DFT results

DFT (r2SCAN) gives full-Heusler MnCo2Si (ε_biax = +1% in the (001) plane, all other strains zero) a net magnetic moment of 1.2 μB/atom. As measured, unstrained MnCo2Si (L2_1 Heusler, Fm-3m) has a saturation moment per atom of 1.242 μB (5 K, SQUID magnetometry).